First-principles data

Formula; Symmetry; System; Theory; Result; experimental value
MoS2; P-6m2, hexagonal; (0001)-plane biaxial strain: +3%; r2SCAN; calculated minimum direct band gap 1.546 eV; -
Mg3Nb6O11; P-3m1, trigonal; -; GW (G₀W₀@r2SCAN); calculated minimum direct band gap 1.698 eV; -
ZnY2SnN4; I-42m, tetragonal; -; HSE06; "calculated minimum direct band gap 2.673 eV; directionally averaged hole effective mass (harmonic mean) 1.053 m_e"; -
TaO2; I4_1/a, tetragonal; -; HSEsol; "calculated minimum direct band gap 1.510 eV; directionally averaged hole effective mass (harmonic mean) 2.436 m_e"; TaO2 (P42/mnm): band gap 0.3 eV (film, spectroscopic ellipsometry)
ordered Pb2MgSe2.5Te0.5; P-3m1, trigonal; constrained to the Pb4Cd2Se5Te lattice; HSE06; "calculated minimum direct band gap 0.920 eV; shear modulus (VRH average) 26.70 GPa; E_Hill 67.48 GPa; elastic stiffness constant C11 77.27 GPa; elastic stiffness constant C12 30.77 GPa; elastic stiffness constant C13 33.22 GPa"; -
Ag2CdGeTe4; I-42m, tetragonal; -1.5% [100] uniaxial strain; HSE06; calculated minimum direct band gap 0.500 eV; -
ferroelectric LiTaO3; R3c; -; evGW@r2SCAN; calculated minimum direct band gap 6.161 eV; smallest direct gap 4.9 eV (298 K)
Ga3Se2S; P3m1, trigonal; under 3 GPa; r2SCAN+D3(BJ); calculated minimum direct band gap 1.647 eV; -
TiPt2S3Se3; P3m1, trigonal; (0001)-plane biaxial strain: +0.8%; HSEsol; calculated minimum direct band gap 0.915 eV; -
C22H14N2; P2_1/c, monoclinic; -; DD-RSH-CAM; calculated minimum direct band gap 3.717 eV; -
PbCdZnSe3; P3m1, trigonal; -; LDA; calculated minimum direct band gap 1.194 eV; -
C2F6Te; P21/m; -; DD-RSH-CAM; calculated minimum direct band gap 5.494 eV; -